Calculated properties

crystal	symmetry	case	theory	volume [Å³/atom]	experimental value
SrCaGaNbO6	No. 82	-	r2SCAN	11.9	-
ordered Ge0.375Si0.625	No. 38	-0.8% axial strain in the [010] direction	r2SCAN	21.0	-
3C-AlN	-	-	PBE+D3(BJ)	10.4	AlN (P63mc): volume 10.43 Å³/atom (diffraction)
In3GaSbAs3	No. 25	-	PBE+D3	29.2	-
WNb2	P-3m1	+0.5% biaxial strain in the (0001) plane	PET-OMAD-S (machine-learned potential)	16.9	-
Li2PbGeSe4	No. 82	-	RPBE	30.6	-
CsKGe2Br6	No. 6	-2% axial strain in the [100] direction	PBEsol	34.3	-
IrNi7Si4	P-3m1	-	PET-OMat-S (machine-learned potential)	11.3	-
ordered CdS0.8Se0.2	No. 160	(10-10) in-plane biaxial strain of +0.8%	PBEsol	25.6	-
Co4Ni3Cu	No. 47	+3% axial strain in the [010] direction	EAM (force field)	11.2	-
PtCo2NiB4	No. 6	-	PET-OMat-S (machine-learned potential)	8.6	-
La3MnO6	No. 36	-	PBE+U	16.2	-
ordered Si0.5Ge0.2Sn0.3	No. 8	(001) in-plane biaxial strain of +3%	PET-OMat-S (machine-learned potential)	26.0	-
Zn4OSe3	No. 160	-	MACE-MPA-0+D3(BJ) (machine-learned potential)	19.9	-
TaTi3Si4	No. 47	-1.6% axial strain in the [100] direction	PET-OMAD-S (machine-learned potential)	14.5	-
Cd4SeSTe2	No. 10	-	MACE-MPA-0 (machine-learned potential)	25.5	-